Y4TeS2 (No. 166) by r2SCAN+rVV10 → interband ε2 (0.5 eV) 57, interband ε2 (0.75 eV) 47, interband ε2 (1 eV) 35, interband ε2 (1.25 eV) 20, interband ε2 (1.5 eV) 13, interband ε2 (2 eV) 12
Fe2Sb3As (Pm) by HSE → calculated band gap 0.0 eV
CaTiF6 (R-3) by r²SCAN → field gradient Vzz (Ca) -0.127 ×10²¹ V/m², field gradient's asymmetry (Ca) 0.00, quadrupole coupling size (Ca) 0.125 MHz, highest NQR line (Ca) 0.027 MHz, field gradient Vzz (Ti) -0.099 ×10²¹ V/m², field gradient's asymmetry (Ti) 0.00
Ti9La4Si4O30 (No. 12) by r2SCAN+U → electrons per atom (filled shells, La 5d) 1.1, band centre from the Fermi level (filled shells, La 5d) -5.97 eV, electrons per atom (filled shells, La 4f) 0.2, band centre from the Fermi level (filled shells, La 4f) -4.95 eV, electrons per atom (filled shells, Ti 3d) 2.0, band centre from the Fermi level (filled shells, Ti 3d) -5.22 eV
W2NaRb3O8 (No. 164) by r²SCAN → bulk modulus 29 GPa
Ni4CaSi6 (No. 121) by r²SCAN → wavelength (dip in reflectance) 660 nm, reflectance (dip in reflectance) 42 %
Cu3IrY3 (No. 12) by r²SCAN → plasma frequency 3.07 eV, rms Fermi velocity 3.49 ×10⁵ m/s, resistivity times mean free path 19.6 ×10⁻¹⁶ Ω m², lowest plasma frequency 2.42 eV, highest plasma frequency 3.81 eV, resistivity times mean free path along best axis 12.9 ×10⁻¹⁶ Ω m²
Au3PdLa2As4 (No. 115) by r²SCAN → resistivity times mean free path along worst axis 69.4 ×10⁻¹⁶ Ω m²
Mn2Sr3O5Cl2 (No. 139) by r2SCAN+U → quadrupole coupling size (Cl) 2.70 MHz, highest NQR line (Cl) 1.35 MHz
Sc2MnSe4 (No. 12) by r²SCAN → largest spin moment within a sphere 4.37 μB [experimental value: Sc2MnSe4 (Fd-3m): ordered moment 3.57 μB (for Mn, 1.25 K, neutron powder diffraction)]
CuZn7 (P-6m2) by r²SCAN → mean Bader basin volume (Cu) 13.5 Å³, mean Bader basin volume (Zn) 13.6 Å³
LiKN2H4S2O6 (No. 4) by r²SCAN → bulk over shear modulus 1.80, longitudinal sound speed 4.51 km/s, transverse sound speed 2.55 km/s, mean sound speed 2.83 km/s, Debye temperature 372 K, minimum lattice thermal conductivity 1.0 W/(m K)
C15 Pt2Gd by r²SCAN → shear modulus 77.9 GPa, Young's modulus 203 GPa, Poisson ratio 0.31, density 16.1 g/cm³, hydrostatic bulk modulus 175 GPa, universal anisotropy index 0.25
Ir4ScLa2Ge3 (No. 115) by r²SCAN → colour CIELAB (L*) 72, colour CIELAB (a*) -2, colour CIELAB (b*) -3, colour CIELAB (C*) 3
NiTaP (No. 62) by r²SCAN → resistivity times mean free path along worst axis 45.9 ×10⁻¹⁶ Ω m²
AmNaFr2I6 (No. 225) by r2SCAN+rVV10 → volume 46 Å³ per atom
Al2SbO6 (No. 136) by r²SCAN → shear modulus 111 GPa, Young's modulus 285 GPa, Poisson ratio 0.28, density 5.09 g/cm³, hydrostatic bulk modulus 219 GPa, universal anisotropy index 1.3
GeP (No. 164) by r2SCAN+rVV10 → states at the Fermi level 0.18 per eV per atom
CsGaBP2O8(OH) (P21/c) by r²SCAN → formation energy -2.3 eV per atom
LiIn2NpCl6 (C2/m) by r2SCAN+U → nearest neighbours (Li–Cl) 2.55 Å, nearest neighbours (Np–Cl) 2.73 Å, nearest neighbours (In–Cl) 3.20 Å
B2 YIr (Pm-3m) by r²SCAN → mean Bader charge (Y) 1.70 e, mean Bader charge (Ir) -1.70 e
ThKCl5 (No. 15) by r2SCAN+rVV10 → calculated least direct gap with spin-orbit coupling 4.76 eV
Ag3Sr6N (No. 14) by r²SCAN → resistivity times mean free path along worst axis 81.0 ×10⁻¹⁶ Ω m²
Fe2LiI2Br6 (No. 2) by r2SCAN+U+rVV10 → net magnetic moment 0.0 μB per atom
CrCeBa2O6 (No. 139) by r2SCAN+U → field gradient Vzz (Ba) 2.00 ×10²¹ V/m², field gradient's asymmetry (Ba) 0.39, quadrupole coupling size (Ba) 11.4 MHz, highest NQR line (Ba) 5.84 MHz, field gradient Vzz (Cr) -8.62 ×10²¹ V/m², field gradient's asymmetry (Cr) 0.65
Na3AlV2O8 (P-3m1) by r²SCAN → formation energy -2.6 eV per atom
AlPdNiLa (No. 186) by r²SCAN → absorption of a small sphere in water (400 to 700 nm) 21 μm²/μm³, absorption of a small sphere in water (700 to 1350 nm) 7.0 μm²/μm³
Mg2IrBi (P4/mmm) by r²SCAN → field gradient Vzz (Mg) 1.26 ×10²¹ V/m², field gradient's asymmetry (Mg) 0.00, quadrupole coupling size (Mg) 6.07 MHz, highest NQR line (Mg) 1.82 MHz, field gradient Vzz (Bi) -25.1 ×10²¹ V/m², field gradient's asymmetry (Bi) 0.00
Ra2Cu2AmNbO8 (P4/mmm) by r2SCAN+U → plasma frequency 0.34 eV, rms Fermi velocity 0.89 ×10⁵ m/s, resistivity times mean free path 486 ×10⁻¹⁶ Ω m², lowest plasma frequency 0.09 eV, highest plasma frequency 0.41 eV, resistivity times mean free path along best axis 333 ×10⁻¹⁶ Ω m²
Al3Pd12Sb (No. 123) by r²SCAN → states at the Fermi level 0.64 per eV per atom
BaSr2PdO5 (Immm) by r²SCAN → bulk modulus 111 GPa
Pu2HgCuO8 (No. 6) by r²SCAN → volume 13 Å³ per atom